Simulation summary

Formula  Space group  Theory  Atomic volume [A^3/atom]  observed
Bi12TiO20  I23  GGA-PBE  17  volume 16.09 Å³/atom (293 K, diffraction)